formula, space group, system, method, remark, result, experiment
CoCuSi2, Pmc21, "Pt substituting for Co, 12.5% Pt", r²SCAN, -, D(E) averaged from about 0.4 eV below to about 0.4 eV above E_F 0.299 states/eV per atom, -
AgSb3, "Pm-3m, cubic", -, GGA-PBE, -, crystal density 7.653 g/cm^3; mean nearest-neighbour distance 3.311 angstrom; unit cell dimension a 4.682 angstrom; average distance from Ag to its 12 nearest neighbors 3.311 angstrom; average distance from Sb to its 12 nearest neighbors 3.311 angstrom, -
LuScGe2O7, "C2, monoclinic", -, GGA-PBEsol, -, ΔH_f -2.6 eV atom⁻¹, -
akimotoite (MgSiO3), "R-3, rhombohedral", -, GGA-PBEsol, -, average high-frequency dielectric constant 3.160; n_∞ (orientational average) 1.778; n_e − n_o -0.035, "MgSiO3 (Pbca): electronic permittivity 2.76 (along a, 60 K, polarised infrared reflectance); MgSiO3 (clinoenstatite, P21/c): refractive index 1.654 (at 589 nm); MgSiO3 (enstatite, Pbca): size of the birefringence 0.01 (at 589 nm)"
W3S5Se, -, "neutral missing tungsten atom (next to 5 S and 1 Se) in a sheet, 27-atom host supercell", GGA-PBEsol, doubtful, ionization potential 5.2 eV, -
Al2Cu, "P-3m1, trigonal", "neutral copper-on-aluminum antisite, 27-atom simulation cell, Al-rich chemical potentials", GGA-PBEsol, doubtful, defect formation enthalpy ΔH_f 0.4 eV, -
NaCl-type CdS, -, "gold replacing cadmium, on 1 of 16 sublattice sites", mBJ, -, cell spin magnetic moment 1 μ_B; largest atomic spin magnetic moment 0.311 μ_B, -
Sn3PbGe4Si4, "Cm, monoclinic", -, MACE-MPA-0 (machine-learned potential), -, volume 26 Å³ per atom, -
MgCdTe2, "P3m1, trigonal", "(11-20) surface plane, 9.1 Å thin film", PBE+D3(BJ), -, ionization potential 5.6 eV, -
NbWS3Se, "Cm, monoclinic", "freestanding sheet, layer number N = 1", LDA, doubtful, workfunction 6.0 eV, -
Ti2CN, "R-3m, rhombohedral", "(10-10) surface plane, 3.5 Å thin film", GGA-PBEsol, -, mean nearest-neighbour distance 1.982 angstrom; z_max − z_min of the slab's atomic positions 2.126 angstrom; min. internuclear distance 1.950 angstrom, -
HfTiSe4, "C2/m, monoclinic", "freestanding sheet, layer number N = 1", LDA, doubtful, D(E) averaged from about 0.2 eV below to about 0.2 eV above E_F 0.180 states/eV per atom, -
Sr2ZrTiO6, "I4/m, tetragonal", "(100) surface plane, 8.4 Å thin film", GGA-PBE, -, electron affinity χ 2.7 eV, -
PtSeTe, "P3m1, trigonal", "(11-20) surface plane, 3.9 Å thin film", GGA-PBE, -, electron affinity χ 4.1 eV, -
L10 NiZn, "P4/mmm, tetragonal", "(110) surface plane, 9.6 Å thin film", GGA-PBE, -, D(E) averaged from about 0.2 eV below to about 0.2 eV above E_F 0.451 states/eV per atom, -
α-LiAlO2, "R-3m, rhombohedral", "(11-20) surface plane, 5.7 Å thin film", GGA-PBE, -, electron affinity χ 2.5 eV, -
diamond-cubic Ge, Fd-3m, "(311) surface, 8.7 Å film, hydrogen-capped", HSE06, -, ionization potential 5.2 eV, -
Mg2OsH6, "Fm-3m, cubic", "scandium replacing magnesium, on 1 of 8 sublattice sites", HSE06, -, computed maximum bandgap in the neighbourhood of the Fermi energy 4.118 eV; computed HOMO-LUMO gap 0.000 eV, -
HfSnO4, "Cmmm, orthorhombic", "chlorine replacing oxygen (next to 2 Hf and 1 Sn), on 1 of 16 sublattice sites", SevenNet-0 (machine-learned potential), -, ΔE_sub 3.6 eV, -
orthorhombic MgSiN2, Pna21, -, HSE06@PBE, -, computed maximum bandgap in the neighbourhood of the Fermi energy 5.500 eV; computed HOMO-LUMO gap 5.500 eV, "band gap 5.6 eV (wurtzite-type superstructure, orthorhombic, powder, X-ray absorption and emission spectroscopy)"
KLuS2, "R-3m, rhombohedral", -, r²SCAN, -, volume 25 Å³ per atom, "volume 24.61 Å³/atom (301 K, diffraction)"
CoNiGe2Si2, "R-3m, rhombohedral", "(11-20) surface plane, 5.8 Å thin film", GGA-PBE, doubtful: it includes the strain energy of another functional's geometry, γ_surf 1.2 J/m^2, -
NaS2, "I-42d, tetragonal", "(110) surface plane, 10.3 Å thin film", HSE06@PBE, -, computed band gap E_g 2.9 eV, -
In6AlGaAs4Sb4, "Pm, monoclinic", -, PET-OMAD-S (machine-learned potential), -, Voigt–Reuss–Hill shear modulus 22.58 GPa; E_Hill 58.54 GPa; ω_max(Γ) of the simulation cell 333.9 cm^-1; mixing enthalpy with respect to R3m In3GaAs2Sb2 and R3m In3AlAs2Sb2 0.410 meV/atom, -